Simulation summary

[DFT (PBEsol)] tetragonal TiRu2Al (P4/mmm), neutral Ru monovacancy (V_Ru), 32-atom cell: mean outward relaxation of the nearest neighbours around the defect = -0.025 angstrom, maximum host-atom displacement Δr_max = 0.039 angstrom
[DFT (PBE)] orthorhombic Nb2AsP (Imm2), (100) surface, 5.0 Å film: calculated band gap = 0.00 eV
[DFT-LDA] hexagonal CaFI (P6_3/mmc) (remark: doubtful: it includes the strain energy of another functional's geometry): ΔE_f = -2.90 eV atom⁻¹
[DFT-LDA] monoclinic H4CdZnO4 (P2/m), sheet, 1 layer (remark: doubtful: it includes the strain energy of another functional's geometry): ΔE_f = -1.23 eV atom⁻¹
[DFT (PBEsol)] monoclinic HfNbZrTiO8 (Pm): mean atomic volume = 10.9 Å3/atom
[DFT (PBE)] FeB-type titanium monosilicide, neutral H interstitial (H_i), 32-atom cell: mean density of states in a window of roughly ±0.4 eV centred on E_F = 0.413 states/eV per atom
[optB86b-vdW] TiSiO4 (Pmn21), (100) surface, 8.5 Å film (remark: doubtful: it includes the strain energy of another functional's geometry): E_surf = 1.69 J/m2
[r2SCAN meta-GGA] cubic ZrV (Pm-3m): mean density of states in a window of roughly ±0.4 eV centred on E_F = 0.745 states/eV per atom, electron spin polarization in an energy window around E_F = -43.02 %, maximum site-projected spin moment = 2.049 μ_B
[DFT (PBEsol)] monoclinic AlGa3P2As2 (Pm): density = 4.343 g cm⁻³, mean distance to the closest neighbouring atom = 2.382 angstrom, unit cell dimension a = 6.451 angstrom, lattice parameter b = 3.916 angstrom, c-axis lattice parameter = 6.782 angstrom, cell angle beta (conventional cell) = 90.00 degrees
[HSE06@PBE] hexagonal SnSSe (P6_3mc), sheet, 2 layers: calculated direct gap E_g,dir = 1.921 eV
[GFN1-xTB (tight binding)] trigonal NbW3SSe7 (P3m1), neutral Se monovacancy (V_Se) (site 6 of 7), 36-atom cell: mean density of states in a window of roughly ±0.4 eV centred on E_F = 0.307 states/eV per atom
[DFT (PBEsol)] orthorhombic ScAlN2 (Pmn2_1): mean atomic volume = 11.6 Å3/atom
[DFT (PBE)] rock-salt yttrium monobismuthide: mean atomic volume = 31.7 Å3/atom
[DFT (PBE)] orthorhombic HfTiSi2 (Pmn2_1): mean density of states in a window of roughly ±0.2 eV centred on E_F = 0.267 states/eV per atom
[RPBE] SnSiO4 (Pmn21), (100) surface, 6.0 Å film: E_vac − E_VBM = 7.24 eV
[DFT (PBEsol)] HfTiO4 (P21), Nb substituting for Ti, 25% Nb: unit cell dimension a = 4.871 angstrom, lattice parameter b = 4.945 angstrom, c-axis lattice parameter = 5.122 angstrom, ⟨d⟩ from the doped site to its 7 NNs = 2.059 angstrom, atomic volume change ΔΩ/Ω_0 = 1.662 %
[DFT (PBE)] zinc-blende gallium(III) antimonide (F-43m), Ga-site Cd (Cd_Ga), 1 in 27: unit cell dimension a = 6.230 angstrom, ⟨d⟩ from the doped site to its 4 NNs = 2.782 angstrom, atomic volume change ΔΩ/Ω_0 = 0.563 %
[DFT (PBE)] ferroelectric LiTaO3 (R3c): calculated band gap = 3.80 eV [experiment: band gap = 4.71 eV (UV absorption edge)]
[SevenNet-0 (machine-learned potential)] orthorhombic ZnAsS (Pnma), (010) surface, 3.7 Å film: E_surf = 0.26 J/m2
[DFT (PBEsol)] monoclinic KRb5F6 (C2/m): conduction-band effective mass = 0.48 mₑ
[WC] cubic YB6 (yttrium hexaboride) (Pm-3m): mean density of states in a window of roughly ±0.4 eV centred on E_F = 0.119 states/eV per atom
[DFT (PBEsol)] orthorhombic Fe2CoPdNi4 (Pmmm), neutral Ni-on-Fe antisite defect (Ni_Fe), 32-atom cell: mean density of states in a window of roughly ±0.4 eV centred on E_F = 0.914 states/eV per atom, electron spin polarization in an energy window around E_F = -58.23 %, total spin moment per cell = 39.06 μ_B, maximum site-projected spin moment = 2.834 μ_B
[r2SCAN meta-GGA] MgZnO2 (P4/mmm), (110) surface, 8.6 Å film (remark: doubtful: it includes the strain energy of another functional's geometry): E_surf = 1.02 J/m2
[DFT-LDA] monoclinic In2GaN3 (C2/m), neutral Ga monovacancy (V_Ga), under +2.25% of biaxial strain in the (10-10) plane ({211} on the underlying cubic axes), 24-atom cell: calculated energy gap between occupied and unoccupied states = 0.000 eV, calculated largest energy gap near the Fermi level = 0.212 eV
[DFT-LDA] orthorhombic AgNO2 (silver(I) nitrite) (Imm2), sheet, 1 layer: E_vac − E_VBM = 6.42 eV
[DFT (PBE)] hexagonal WMo3S8 (P-6m2) (remark: doubtful: it includes the strain energy of another functional's geometry): ΔE_f = -0.89 eV atom⁻¹
[SevenNet-l3i5 (machine-learned potential)] orthorhombic CoNi3Si2 (Pmc2_1), Si-site As (As_Si) (next to 4 Co and 6 Ni), 1 in 8: substitution energy = 1.05 eV
[PET-MAD-S 1.6 (machine-learned potential)] Ga4AlP5 (Imm2): bulk modulus B_0 = 79 GPa
[DFT (PBE)] post-perovskite calcium iridate, Ir-site Ta (Ta_Ir), 1 in 6: mean density of states in a window of roughly ±0.4 eV centred on E_F = 0.369 states/eV per atom, electron spin polarization in an energy window around E_F = -14.51 %, maximum site-projected spin moment = 0.519 μ_B
[DFT (PBE)] beta-Si3N4 (P63/m) (remark: doubtful): ΔE_f = -1.01 eV atom⁻¹ [experiment: formation enthalpy = -828 kJ/mol (powder, 298.15 K, fluorine combustion calorimetry)]
[DFT (PBE)] monoclinic TiTa2W3 (P2/m), (100) surface, 11.2 Å film: mean distance to the closest neighbouring atom = 2.665 angstrom, film thickness (nucleus to nucleus) = 9.897 angstrom, minimum nearest-neighbour distance = 2.478 angstrom
[rev-vdW-DF2] tungstenite (tungsten(IV) sulfide) (P6_3/mmc), sheet, 3 layers: E_vac − E_VBM = 5.45 eV [experiment: WS2 (R3m): ionisation energy = 5.74 eV (film, 1 layer)]